Simulation summary

AlInGa2O6 in R3
functional: GGA-PBEsol
remark: doubtful
directional harmonic mean hole mass ⟨1/m_h*⟩⁻¹: 1.458 m0

C15 TiCo2
functional: GGA-PBE
E_form: -0.28 eV per atom

rhombohedral scandium yttrium oxide (ScYO3) in R-3, at the lattice parameters of ScInO3
functional: DFT-LDA
bulk modulus: 213 GPa

TaWCN in R3m, +3% uniaxial strain along [0001], other dimensions held
functional: GGA-PBEsol
mean distance to the closest neighbouring atom: 2.145 Å
shortest C–X distance (X in the first shell): 2.084 Å
maximum distance from C to its first-shell neighbors: 2.189 Å

orthorhombic ordered Nb0.5Ta0.5Si in Immm
functional: r²SCAN
density of states within about 0.2 eV of the Fermi energy: 0.436 states/eV per atom
Fermi velocity averaged over the Fermi surface: 8.058 10⁵ m/s

HgGaS2Cl in P2/m
functional: GGA-PBE
remark: doubtful
lattice parameter a: 4.935 Å
unit-cell edge length c: 7.387 Å
∠(a, c) of the conventional cell: 104.9 °

orthorhombic magnesium cadmium zinc oxide (Mg6CdZnO8) in Cmmm
functional: DFT-LDA
static dielectric constant κ: 12.6

hexagonal ReWS2Se2 in P-6m2
functional: PBE+D3(BJ)
lattice parameter a: 3.156 Å
unit-cell edge length c: 12.64 Å
ρ: 9.018 g/cc
mean distance to the closest neighbouring atom: 2.473 Å

Fe4Co5Ni in P4/mmm, +3% uniaxial strain along [100]
functional: WC
calculated bandgap: 0.00 eV

epsilon-iron, biaxially strained by +1.5% in the (10-10) plane
functional: GGA-PBE
remark: doubtful
unit-cell edge length c: 3.943 Å
ρ: 8.930 g/cc
mean distance to the closest neighbouring atom: 2.428 Å
shortest Fe–X distance (X in the first shell): 2.428 Å
maximum distance from Fe to its first-shell neighbors: 2.495 Å
strain perpendicular to the (10-10) plane: -0.862 %
measured: unstrained Fe (Im-3m): density = 7870 kg/m³ (at STP)

trigonal ZrSiCSn in P3m1
functional: optB86b-vdW
remark: doubtful: it includes the strain energy of another functional's geometry
E_form: 0.24 eV per atom

CdI2-type hafnium disulfide
functional: PBE+D3(BJ)
remark: without LO-TO splitting
highest optical phonon frequency at Γ: 333 cm-1
measured: highest zone-centre phonon = 337.4 cm⁻¹ (1T, single crystal, 300 K, Raman scattering)

cubic cesium chloride in Pm-3m, at the lattice parameters of CsBr
functional: PBE+D3(BJ)
calculated bandgap: 4.73 eV
measured: unstrained CsCl (Pm-3m): band gap = 8.4 eV (approximate, exciton absorption not clearly separated, optical absorption)

zinc-blende gallium arsenide
functional: HSE
calculated minimum vertical band gap: 1.135 eV
measured: band gap = 1.4 eV (cubic, 298 K)

fcc rhodium
functional: vdW-DF-C09
average volume per atom: 13.6 Å^3/atom
measured: volume = 13.75 Å³/atom (diffraction)

tetragonal scandium indium aluminum nitride (ScIn2AlN4) in P4mm, +1.6% strain applied along the [110] axis
functional: GGA-PBE
calculated minimum vertical band gap: 0.711 eV

ferruccite (sodium tetrafluoroborate)
functional: DFT-LDA
calculated bandgap: 8.28 eV

hexagonal RhCu intermetallic in P-6m2
functional: r²SCAN
E_form: 0.08 eV per atom

cubic ordered AlSb0.25As0.75 in P-43m
functional: GGA-PBEsol
remark: doubtful
direction-averaged optical dielectric constant: 10.69
static refractive index n(0) averaged over directions: 3.269

indium monoselenide, freestanding sheet, biaxially strained in plane by +0.75%
functional: PBE+D3(BJ)+SOC
directional harmonic mean hole mass ⟨1/m_h*⟩⁻¹: 3.388 m0

cubic Ga4As3N in P-43m
functional: GGA-PBEsol
remark: doubtful
density of states within about 0.2 eV of the Fermi energy: 0.090 states/eV per atom

cubic hafnium silicate in F-43m
functional: rev-vdW-DF2
G_H: 21.02 GPa
Young's modulus (Voigt–Reuss–Hill average): 59.22 GPa
stiffness matrix element C11: 126.5 GPa
stiffness matrix element C12: 98.51 GPa
stiffness matrix element C44: 27.64 GPa
measured: HfSiO4 (I41/amd): Young's modulus = 297 GPa (powder, nanoindentation)

cubic mercury telluride in F-43m
functional: PBEsol+D3(BJ)
G_H: 13.44 GPa
Young's modulus (Voigt–Reuss–Hill average): 37.22 GPa
stiffness matrix element C44: 19.78 GPa
transverse sound velocity v_t of the polycrystalline aggregate: 1.301 km s⁻¹
Debye characteristic temperature from elastic data: 134.7 K
measured: shear modulus = 14.7 GPa, Young's modulus = 39.4 GPa (290 K, Hill average from single-crystal stiffnesses), C44 = 22.2 GPa, Debye temperature = 143 K (zincblende, T → 0 limit, from elastic constants, ultrasonic pulse superposition)

ScSnSbS4, freestanding sheet
functional: HSE
remark: doubtful
CBM depth below vacuum: 4.07 eV

Si2C3 in R3m
functional: r2SCAN+rVV10
density of states within about 0.2 eV of the Fermi energy: 0.140 states/eV per atom

monoclinic yttrium indium gallium oxide (YInGa2O6) in Cm
functional: SevenNet-l3i5 (machine-learned potential)
lowest zone-center optical phonon frequency (negative if imaginary): 73.11 cm-1

monoclinic indium aluminum phosphide (InAl5P6) in Cm
functional: LAK
calculated minimum vertical band gap: 2.283 eV

tetragonal hafnium molybdenum selenide (HfMoSe5) in I4mm, under 2 GPa
functional: GGA-PBEsol
lattice parameter a: 6.719 Å
unit-cell edge length c: 11.68 Å
ρ: 4.216 g/cc
mean distance to the closest neighbouring atom: 2.367 Å
shortest Se–X distance (X in the first shell): 2.299 Å
maximum distance from Se to its first-shell neighbors: 2.494 Å

CuAu-ordered AlInAs2 in P-4m2, +1.6% uniaxial strain along [110]
functional: GGA-PBEsol
average volume per atom: 25.5 Å^3/atom

trigonal indium aluminum antimonide (InAl5Sb6) in P31m, biaxially strained by +1.2% in the (10-10) plane
functional: GLLB-SC
remark: doubtful
electron effective mass: 0.31 m0

trigonal ordered In0.5Sc0.5N in P3m1
functional: GGA-PBEsol
average volume per atom: 14.8 Å^3/atom

hexagonal LaZn5 intermetallic in P6/mmm
functional: GGA-PBE
average volume per atom: 18.1 Å^3/atom
measured: volume = 18.36 Å³/atom (296 K, diffraction)